Computed values

According to WC, antiperovskite Cr3GaN has an average volume per atom of 10.9 Å³/atom.
According to B3LYP, wolframite NiWO4 (+2% [100] uniaxial strain) (remark: not the ground state) has a net magnetic moment μ of 0.33 Bohr magnetons per atom.
At the PBE level, tetragonal ordered Hf0.8Zr0.2C [I4/mmm, tetragonal] (-0.75% equibiaxial strain in (001)) shows a density of states N(E) averaged over approximately EF ± 0.2 eV of 0.136 states/eV per atom, an E_strain of 2.656 meV atom⁻¹ and a mean in-plane stress (negative in compression) of -4.400 GPa.
When BN (P63/mmc) is measured, the volume is 9.04 Å³/atom (diffraction). At the LDA level, h-BN shows an average volume per atom of 8.7 Å³/atom.
According to PBEsol, Be2Ir4GaAl [R-3m] has a formation enthalpy of -0.63 eV per atom.
When unstrained MgTiO3 (R-3) is measured, the band gap is 3.7 eV (298 K). According to r²SCANh, tetragonal MgTiO3 [P4mm, tetragonal] (cell parameters taken from MgHfO3) has a computed band-gap energy of 3.67 eV.
According to PBE, trigonal BaSi2 [P-3m1, trigonal] (cell parameters taken from CaSi2) has a density of states N(E) averaged over approximately EF ± 0.2 eV of 0.372 states/eV per atom.
According to rev-vdW-DF2, trigonal NbPt2Se6 [P-3m1, trigonal] has an average volume per atom of 21.6 Å³/atom.
At the GFN1-xTB (tight binding) level, trigonal ordered Bi2Se0.75S0.25 [P3m1, trigonal] (uniaxial strain ∥ [0001]: +2.4%, transverse dimensions constant) (remark: doubtful: it relaxed to a cell whose proportions differ from the given one's by over 8%) shows an E_strain of 4.875 meV atom⁻¹ and a uniaxial stress σ (positive in tension) of 2.235 GPa.
At the r2SCAN level, an ultrathin sheet of As2Te3 shows a CBM depth below vacuum of 4.24 eV.
According to PBEsol, rhombohedral Ga5AlAs6 [R3, rhombohedral] (+3.6% biaxial strain in (0001), no Poisson relaxation) (remark: doubtful: the gap is so narrow that the bands may be crossed or inverted) has a computed band-gap energy of 0.11 eV.
According to rev-vdW-DF2, trigonal TaSnSe4 [P-3m1, trigonal] (remark: doubtful: it includes the strain energy of another functional's geometry) has a formation enthalpy of -0.51 eV per atom.